DFT results

With PET-OMat-S (machine-learned potential), we obtain for In2PAs (P-4m2) a volume of 28.0 Å3/atom.

With PW91, we obtain for rutile titania (P42/mnm) (pressurized to 3 GPa) a direction-averaged hole mass mh (harmonic mean) of 2.736 m0. Measurements on TiO2 (anatase, I41/amd) at ambient pressure find a hole mass of 0.8 m_e (298 K).

With DFT (LDA), we obtain for rhombohedral carbon (R-3m) (+1.6% (0001) biaxial strain) a volume of 9.2 Å3/atom. In the lab, unstrained C (Fd-3m) shows a volume of 5.67 Å³/atom (323 K, diffraction).

With MS2, we obtain for a sheet of HfZrS4 (+6% biaxial strain in its plane) an E_vac − E_VBM of 6.86 eV.

Calculations on rhombohedral magnesium hafnate (R3c) with DFT-PBE yield a volume of 11.6 Å3/atom.

Calculations on trigonal CaCd2P2 (P-3m1) with PBE+D3 yield a calculated bandgap energy of 0.93 eV. In experiments on CaCd2P2 (P-3m1), the band gap is 1.58 eV (powder, photoluminescence).

With AM05, we obtain for Bi2TaSbO8 (Pmmm) (remark: doubtful: it includes the strain energy of another functional's geometry) a total-energy difference E − E(ordered Immm) of -19.20 meV per atom.

Calculations on monoclinic Al2B4N3P3 (Cm) with DFT-PBEsol yield a calculated density of 3.083 g cm⁻³, a mean nearest-neighbor separation of 1.759 Å, a lattice parameter a of 11.45 Å, a length of lattice vector b of 3.011 Å, a c-axis length of 7.541 Å and a conventional-cell β of 105.9 °.